Calculated properties

Hf4C2AsS (space group P-6m2), Si substituting for As, 1 in 4; DFT-PBEsol; near-Fermi-level density of states (DOS, window half-width ≈ 0.4 eV): 0.358 states/eV per atom
molybdenum (space group Im3̄m); SG4; near-Fermi-level density of states (DOS, window half-width ≈ 0.4 eV): 0.672 states/eV per atom; polycrystalline shear modulus in the Voigt-Reuss-Hill approximation: 126.0 GPa; Young's modulus (Voigt–Reuss–Hill average): 328.9 GPa; elastic stiffness constant C11: 492.0 GPa; elastic stiffness constant C12: 175.9 GPa; elastic stiffness constant C44: 108.3 GPa [measured: shear modulus = 126 GPa (polycrystal, 293 K), Young's modulus = 330 GPa (annealed), C11 = 460 GPa (bcc, single crystal, 298 K), C12 = 176 GPa (bcc), C44 = 109 GPa (body-centered cubic, quoted earlier experiment)]
Cu₂WTi₃ (space group P4/mmm), substitutional Pd impurity at the Cu site (Pd_Cu), 12.5% Pd-doped; DFT-HSE06; near-Fermi-level density of states (DOS, window half-width ≈ 0.4 eV): 0.806 states/eV per atom
Zn₃Ti₃N (space group Fd3̄m), substitutional S impurity at the N site (S_N), substituted fraction x = 1/4; AM05; near-Fermi-level density of states (DOS, window half-width ≈ 0.4 eV): 0.713 states/eV per atom
Mo₂ZrSe₄Te₂, isolated sheet; DFT-HSE06; near-Fermi-level density of states (DOS, window half-width ≈ 0.4 eV): 0.305 states/eV per atom
VMo₃Se₇Te (space group P3m1); mBEEF; near-Fermi-level density of states (DOS, window half-width ≈ 0.4 eV): 0.188 states/eV per atom; degree of spin polarisation around E_F: 24.40 %; largest local spin magnetic moment μ_spin: 1.424 Bohr magnetons
Zr3Ga3Al (space group C2/m); DFT (LDA); near-Fermi-level density of states (DOS, window half-width ≈ 0.4 eV): 0.518 states/eV per atom
ZrPdAg (space group P4/nmm), W substituting for Zr, 1 in 8; DFT-r2SCAN; near-Fermi-level density of states (DOS, window half-width ≈ 0.4 eV): 0.445 states/eV per atom
In₂Ni₄La₃ (space group C2/m); DFT-r2SCAN (remark: doubtful: the average over energy may be far from the value at the Fermi level itself, and can even change the other way); near-Fermi-level density of states (DOS, window half-width ≈ 0.4 eV): 0.730 states/eV per atom
SrCo3Ge2 (space group P6/mmm), Al substituting for Ge, 1 in 12; HISS; near-Fermi-level density of states (DOS, window half-width ≈ 0.4 eV): 0.348 states/eV per atom
ZnPt₂Rh (space group Cmmm); DFT-r2SCAN; near-Fermi-level density of states (DOS, window half-width ≈ 0.4 eV): 0.715 states/eV per atom
Zr₅Mg₄ (space group I4/mmm), neutral Zr-on-Mg antisite defect (Zr_Mg), simulation box of 27 atoms; DFT-HSE06; near-Fermi-level density of states (DOS, window half-width ≈ 0.4 eV): 0.803 states/eV per atom